First-principles data

In the lab, unstrained Nb2O5 (orthorhombic, Pbam) shows a band gap of 3.5 eV. We ran DFT (r2SCAN) on niobium pentoxide (Nb₂O₅) (space group Cmmm) (-2.4% uniaxial strain parallel to [100]) and found that its computed Eg^dir is 2.712 eV.

We ran DFT-PBEsol on Ni₉Al₂Ge (space group P4/mmm) (ε_biax = +2.25% in the (100) plane, all other strains zero) (remark: doubtful) and found that its mean density of states in a window of roughly ±0.4 eV centred on EF is 0.807 states/eV per atom and its electron spin polarization in an energy window around EF is -24.73 %.

When ordered PdNiSi₀.₅Ge₁.₅ (space group Pm) is calculated with DFT-PBE, the mean density of states in a window of roughly ±0.2 eV centred on EF is 0.327 states/eV per atom.

We ran DFT-PBEsol on Mn₃Cu₃ZnAl₅ (space group P4mm) and found that its mean density of states in a window of roughly ±0.4 eV centred on EF is 0.448 states/eV per atom, its electron spin polarization in an energy window around EF is -20.83 % and its largest local magnetic moment (spin contribution) is 2.298 μ_B.

As measured, Ba0.5Sr0.5TiO3 (alloy, Pm-3m) has a smallest direct gap of 3.96 eV (film, optical transmittance). We ran DFT-PBE on ordered Ba₀.₅Sr₀.₅TiO₃ (space group Imm2) and found that its computed Eg^dir is 2.051 eV.

We ran DFT-PBEsol on ZrNbN₂ (space group P6̄m2) (biaxially strained by -1% in the (0001) plane) and found that its lattice strain perpendicular to the (0001) planes is 0.531 %.

We ran GW (G0W0 from PBEsol) on Al2PSb (space group R3m) (at 2 GPa) and found that its computed band gap is 1.01 eV.

Experiment gives unstrained ZnO (P63mc) a volume of 11.80 Å³/atom (diffraction). We ran DFT-PBE on zinc oxide (ZnO) (biaxially strained by +1.5% in the (0001) plane) and found that its V/N is 12.6 Å3/atom.